KSrCO₃F [P6̄m2], -1% biaxial strain in the (0001) plane; DFT (PBE); calculated smallest direct gap 4.123 eV [measured: unstrained KSrCO3F (P-6m2): optical gap = 6.36 eV (single crystal, UV transmission cut-off wavelength)]
TaTi₃Si₄ [Pmmm], +2% uniaxial strain along [001], other dimensions held; DFT (PBEsol); mean distance to the nearest neighbour 2.614 Å; shortest distance from Si to its first shell of neighbours 2.597 Å; longest distance from Si to its first shell of neighbours 2.915 Å